r²SCAN with the coupling to phonons predicts that VMo2C2 (space group R-3m) has a γ (r2SCAN, with SOC correction if any) of 9.69 mJ/(mol K²).

HSE06 hybrid DFT gives Be3SiAs2Se2 (space group P-4m2) a calculated Eg^dir of 2.11 eV and a calculated energy gap including spin-orbit interaction of 2.00 eV.

HSE06 hybrid DFT gives ZrTiO4 (space group P21212) a calculated Eg^dir of 4.39 eV, a calculated energy gap including spin-orbit interaction of 4.39 eV, a density of 4.99 g/cm^3 and a formation energy ΔEcp relative to the most competing phases of 65 meV per atom. In the lab, ZrTiO4 (alloy, Pbcn) shows a band gap of 3.65 eV (diffuse reflectance at room temperature). In the lab, ZrTiO4 (orthorhombic, Pbcn) shows a density of 5.06 g/cm³.

r2SCAN meta-GGA gives Al2B3 (space group R-3m) a cell volume per atom of 9.3 Å³/atom.

r2SCAN meta-GGA predicts that Ti4ON4 (space group I4/m) has a B0 of 251 GPa.

r²SCAN+rVV10 gives BaSr3Zn4Sn19 (space group R3m) a G-modulus of 17 GPa and a tensile modulus of 44 GPa.

r2SCAN meta-GGA predicts that BaTa2Se4 (space group Pbcm) (temperature: 300) has a lattice thermal conductivity along the most conductive direction at 300 K (BTE, r2SCAN) of 5.19 W/mK, a κL (avg., isotopically pure, 300 K, r2SCAN-BTE) of 3.89 W/mK, a four-phonon scattering fraction for heat-carrying modes at 300 K from the Boltzmann transport equation with r2SCAN of 3.9 %, a mean free path above which phonons carry half of the heat at 300 K (Boltzmann transport, r²SCAN) of 48.2 nm, a lattice thermal conductivity κa at 300 K from r2SCAN BTE calculations of 5.19 W/mK and a phonon thermal conductivity along b at 300 K from r²SCAN Boltzmann transport calculations of 1.88 W/mK.

r2SCAN meta-GGA predicts that Ta2HgC (space group P63/mmc) has a ΔEf of -0.40 eV per atom.

r2SCAN meta-GGA gives ErMn2H6 (space group F-43m) a density of 6.59 g/cm^3 and a formation energy ΔEcp relative to the most competing phases of -47 meV per atom.

r2SCAN meta-GGA predicts that TbNi2Al3 (space group P6/mmm) has a cell volume per atom of 15.7 Å³/atom.

r²SCAN+rVV10 gives a (310)-oriented YCoWO6 surface (space group Pna21) (no spin) a surface energy σ of 1.41 J m-2.

Boltzmann equation in r²SCAN predicts that AgCuAl2Te4 (space group I-42m) (temperature: 300) has a κl,avg (300 K, phonon BTE, r2SCAN) of 3.78 W/mK, a worst-direction phonon thermal conductivity kph at 300 K (Boltzmann transport, r2SCAN) of 3.01 W/mK, a lattice thermal conductivity anisotropy ratio κ_max/κ_min at 300 K (BTE, r2SCAN) of 1.38, a mean ratio of phonon line width to phonon frequency at 300 K (DFT-BTE, r2SCAN) of 1.70 % and an off-diagonal share of the lattice thermal conductivity at 300 K from r2SCAN Boltzmann transport of 2.00 %.

r2SCAN meta-GGA gives a (101)-oriented Na3BeF5 surface (space group I4/mcm) a VBM depth below vacuum of 7.25 eV.

r2SCAN meta-GGA gives Mn5Sc2S8 (space group I-4m2) a density of 3.00 g/cm^3, a formation energy ΔEcp relative to the most competing phases of 141 meV per atom and a cohesive energy of the solid of 4.53 eV per atom.

r²SCAN+rVV10 predicts that a (20-23)-oriented NiAs-type MgPo surface has a VBM depth below vacuum of 4.78 eV.

r²SCAN+rVV10 gives a (101)-oriented CaSn4Te5 surface (space group Imm2) a surface energy σ of 0.37 J m-2.

r²SCAN+U predicts that LiNiO2 (space group I-4m2) has a total magnetic moment per atom of 0.00 μB per atom.

r2SCAN meta-GGA predicts that InTaCl3 (space group R3) has a total magnetic moment per atom of 0.00 μB per atom.

r2SCAN meta-GGA gives Na7YSeS (space group P3m1) a B0 of 13 GPa.

r²SCAN+U predicts that LiV2O5 (space group Pnma) has a density of 3.39 g/cm^3 and a formation energy ΔEcp relative to the most competing phases of 20 meV per atom.

r2SCAN meta-GGA gives Hf2TaPt6 (space group P4/mmm) a G-modulus of 108 GPa and a tensile modulus of 283 GPa.

HSE06 with spin-orbit coupling where it matters, over all directions gives Ba2Ge2Te5 (space group Pna21) a conduction-band effective mass of 0.53 m₀.

r2SCAN meta-GGA predicts that PdPtBe4 (space group P4/mmm) has a total magnetic moment per atom of 0.00 μB per atom.

r²SCAN+U gives Ir2WO6 (space group P321) a B0 of 247 GPa.

r2SCAN meta-GGA gives Al2WN4 (space group R-3) a cell volume per atom of 13.0 Å³/atom.

r²SCAN+rVV10 gives AgGe2P3 (space group Imm2) a cell volume per atom of 20.7 Å³/atom.

r²SCAN with the coupling to phonons predicts that Sc2ZrC4 (space group P4/mmm) (spin-orbit: if heavy) has a γ (r2SCAN, with SOC correction if any) of 7.40 mJ/(mol K²).

r²SCAN+D4 gives BiAsO3 (space group P21/m) a cell volume per atom of 14.1 Å³/atom.

r2SCAN meta-GGA predicts that a (11-20)-oriented AgCd3 surface (space group P63/mmc) has a surface energy σ of 0.69 J m-2.

PBEsol+U, of the electrons alone, at long wavelengths gives HfVF6 (space group Fm-3m) a n_max − n_min of 0.000 and a refractive index of 1.529.

strained cells' stresses (r²SCAN+rVV10) gives Te3S (space group P3121) (temperature: 300, carriers: electrons, doping: 19) a longitudinal modulus used as AMSET input of 40 GPa.

r²SCAN+rVV10 predicts that a (221)-oriented NaMg4Ag3Sb4 surface (space group P-43m) has a surface energy σ of 0.73 J m-2.